Simulation summary

formula; space group; case; theory; remark; result; measured
SrB₂MnO₆; R3̄; neutral O-site vacancy (V_O), 40-atom supercell; DFT-PBEsol; -; "net spin magnetic moment per cell 14 μ_B; largest atomic spin magnetic moment 3.293 μ_B"; -
ordered GaP₀.₇₅As₀.₂₅; I4̄2m; substitutional Zn on the Ga site (Zn_Ga), with 25% zinc; DFT-r2SCAN; -; "unit-cell edge length a 5.458 angstrom; cell parameter along the c axis 11.10 angstrom; mean dopant-site bond length (CN = 4) 2.373 angstrom; atomic volume change ΔΩ/Ω_0 -0.778 %"; -
PtAg; R3̄m; (0001) surface plane, 9.4 Å thin film; TM; -; N(E) within ~0.2 eV of E_F 0.777 states/eV per atom; -
SrAu₄Sn; F4̄3m; substitutional Li on the Au site (Li_Au), 1 in every 16 substituted; DFT-PBEsol; -; computed energy of the lowest unoccupied state relative to the highest occupied state 0.000 eV; -
In₄N₃P; P3m1; -; SG4; -; N(E) within ~0.4 eV of E_F 0.085 states/eV per atom; -
β-barium orthotitanate; -; -; DFT-PBEsol; -; heat of formation -3.09 eV atom⁻¹; formation enthalpy -538 kcal/mol (298 K)
RbKSc₂As₂O; I4mm; -; HSE12s; -; CBM effective mass 0.41 m_0; -
TiIrAl₅; P4/mmm; -; r2SCAN-L; -; N(E) within ~0.4 eV of E_F 0.419 states/eV per atom; -
Sr₃Al₂MoO₉; P3̄m1; -; M06; doubtful; computed widest DOS gap near the Fermi level E_F 3.460 eV; -
Cu₃Sn; P6₃/mmc; substitutional Ni on the Sn site (Ni_Sn), 1 in every 6 substituted; DFT-r2SCAN; -; N(E) within ~0.4 eV of E_F 0.330 states/eV per atom; -
HfAt₄; P1̄; substitutional Bi on the Hf site (Bi_Hf), 1 in every 6 substituted; r2SCAN+D3(BJ)-ATM; doubtful: it includes the strain energy of another functional's geometry; substitution energy 2.98 eV; -
Ba₂ScPd₄Sb₃; P4̄m2; neutral Ba-site vacancy (V_Ba), 30-atom supercell, elemental reference states; optB88-vdW; doubtful: it includes the strain energy of another functional's geometry; E_form 3.15 eV; -
La₃GeS₂; P3̄m1; (112̄0) surface plane, 10.6 Å thin film; DFT-r2SCAN; -; vacuum work function 2.79 eV; -
La2IrPd; Fm-3m; -; SOGGA; doubtful: it includes the strain energy of another functional's geometry; heat of formation -0.58 eV atom⁻¹; -
MnGa₂S₃Te; P1; -; PBEsol+DMFT; -; "largest paramagnetic-state d-shell local moment at long times 4.776 μ_B; highest instantaneous on-site magnetic moment of the d electrons 4.800 μ_B"; -
Ba3SrAg; Pm-3m; -; PET-MAD-S 1.6 (machine-learned potential); -; heat of formation -0.05 eV atom⁻¹; -
HfAuCuIn; -; (110) film, about 9 Å thick; DFT-PBEsol; -; "unit-cell edge length a 4.617 angstrom; b lattice parameter 6.529 angstrom; nearest-neighbor distance averaged over all atoms 2.756 angstrom; vertical distance between the top and bottom atoms 7.525 angstrom"; -
chalcopyrite-type zinc germanium phosphide; -; -; DD-RSH-CAM; -; "computed widest DOS gap near the Fermi level E_F 1.862 eV; computed energy of the lowest unoccupied state relative to the highest occupied state 1.862 eV"; band gap 2.0 eV (single crystal, absorption edge and electroreflectance)
LiZn₂AlO₄; I4̄2m; substitutional Pb on the Al site (Pb_Al), 1 in every 5 substituted; SCAN+rVV10; doubtful: it includes the strain energy of another functional's geometry; substitution energy 7.22 eV; -
Ti4CN3; P2/c; (110) surface, 7.6 Å film; DFT-r2SCAN; -; surface formation energy 2.29 J/m^2; -
chalcopyrite silver indium telluride; -; -; DFT-HSE06; -; "computed widest DOS gap near the Fermi level E_F 0.959 eV; computed energy of the lowest unoccupied state relative to the highest occupied state 0.959 eV"; band gap 0.96 eV
YFeC; P4₂/mmc; -; BLYP; -; "N(E) within ~0.4 eV of E_F 0.839 states/eV per atom; spin polarisation near the Fermi level -30.34 %; largest atomic spin magnetic moment 1.173 μ_B"; -
Y5PtAu4; P4/mmm; (110) surface, 5.0 Å film; vdW-DF3-opt2; doubtful: it includes the strain energy of another functional's geometry; surface formation energy 1.16 J/m^2; -
CrPt₂Pd; P4/mmm; substitutional Mn on the Cr site (Mn_Cr), 1 in every 8 substituted; DFT-HSE06; -; "N(E) within ~0.4 eV of E_F 0.668 states/eV per atom; spin polarisation near the Fermi level 40.89 %; largest atomic spin magnetic moment 4.441 μ_B"; -